At the PET-MAD-S 1.6 (machine-learned potential) level, BaSi$_2$ (space group P4$_3$32) shows an atomic volume of 25.3 A^3/atom. Experimentally, BaSi2 (P-3m1) has a volume of 25.20 Å³/atom (diffraction).

At the LDA level, BaHfO$_2$ (space group R3m) shows an atomic volume of 18.9 A^3/atom.

According to rev-vdW-DF2, alpha-MoO$_3$ (space group Pnma) has an atomic volume of 12.8 A^3/atom. As measured, it has a volume of 12.69 Å³/atom (diffraction).

At the PET-OMat-S (machine-learned potential) level, bcc Na shows an atomic volume of 36.9 A^3/atom. When it is measured, the volume is 39.49 Å³/atom (293 K, diffraction).

At the PBE level, SiO$_2$ (space group I-4) shows an atomic volume of 16.6 A^3/atom. In experiments on SiO2 (P3221), the volume is 13.03 Å³/atom (diffraction).

At the PBEsol level, Ba$_4$Mg$_2$In$_2$Si$_3$Ge (space group Fmm2) shows an atomic volume of 29.8 A^3/atom.

At the PBEsol level, CrB-type CaSi shows an atomic volume of 23.1 A^3/atom. As measured, it has a volume of 24.22 Å³/atom (diffraction).

According to MACE-MPA-0 (machine-learned potential), BaCaZr$_2$O$_6$ (space group I-42m) has an atomic volume of 14.5 A^3/atom.

According to PBE+D3(BJ), ordered Hf$_{0.75}$Zr$_{0.25}$S$_2$ (space group P2/m) has an atomic volume of 21.7 A^3/atom.

At the MACE-MPA-0 (machine-learned potential) level, LiAgAu$_2$ (space group F222) shows an atomic volume of 17.1 A^3/atom.

According to PBEsol, CsCl-type MnV has an atomic volume of 11.4 A^3/atom. As measured, it has a volume of 12.19 Å³/atom (diffraction).

At the LDA level, CsNaPdI$_2$Br$_4$ (space group I-4m2) shows an atomic volume of 30.6 A^3/atom.

According to PBEsol, alpha-Sc has an atomic volume of 23.6 A^3/atom. When it is measured, the volume is 24.81 Å³/atom (diffraction).

According to MACE-MPA-0 (machine-learned potential), TiCr$_2$Si$_6$ (space group C222) has an atomic volume of 12.6 A^3/atom.

At the r²SCAN+D3(BJ) level, BiSbSeTe$_2$ (space group P2$_1$/m) shows an atomic volume of 32.0 A^3/atom.

According to PBE+D3(BJ), Sn2SeS3 (space group P-3m1) has an atomic volume of 23.3 A^3/atom.

At the PET-OMat-S (machine-learned potential) level, PdNiGe2 (space group P21/m) shows an atomic volume of 15.2 A^3/atom.

According to PBEsol, LuB$_6$ (space group Pm-3m) has an atomic volume of 9.5 A^3/atom.

According to LDA, romarchite (SnO) has an atomic volume of 16.9 A^3/atom. As measured, it has a volume of 17.46 Å³/atom (diffraction).

According to MACE-MPA-0 (machine-learned potential), ordered Zr$_{0.75}$Ti$_{0.25}$O$_2$ (space group P-43m) has an atomic volume of 11.3 A^3/atom.

According to PBEsol, B1 PbS has an atomic volume of 25.7 A^3/atom. Measurements on it find a volume of 25.98 Å³/atom (200 K, diffraction).

According to PET-OMat-S (machine-learned potential), CoNi$_2$Si$_6$ (space group P-3m1) has an atomic volume of 13.1 A^3/atom.

According to PBE+D3(BJ), TiSnS$_4$ (space group C2/m) has an atomic volume of 20.5 A^3/atom.

According to SevenNet-0 (machine-learned potential), CoB$_4$ (space group Pnnm) has an atomic volume of 7.4 A^3/atom.

According to rigid-ion Morse (force field), SnO$_2$ (space group P6$_4$22) has an atomic volume of 24.0 A^3/atom. Experiment gives SnO2 (P42/mnm) a volume of 11.91 Å³/atom (diffraction).

At the PET-OMAD-S (machine-learned potential) level, alpha-V$_2$O$_5$ (space group Pmmn) shows an atomic volume of 12.8 A^3/atom. In experiments on V2O5 (Pmmn), the volume is 12.65 Å³/atom (diffraction).

At the PBEsol level, In2Ga3AlAs3P3 (space group Cm) shows an atomic volume of 23.0 A^3/atom.

At the PET-OMAD-S (machine-learned potential) level, ordered PbS$_{0.5}$Se$_{0.5}$ (space group P4mm) shows an atomic volume of 27.1 A^3/atom.

At the PBE level, TiSiN$_2$O (space group Cm) shows an atomic volume of 13.3 A^3/atom.

According to MACE-MPA-0 (machine-learned potential), YSc2N3 (space group P-3m1) has an atomic volume of 12.6 A^3/atom.

At the PBE+D3(BJ) level, VSSe (space group P3m1) shows an atomic volume of 17.3 A^3/atom.

At the PBE level, SeS (space group P4/mmm) shows an atomic volume of 20.0 A^3/atom.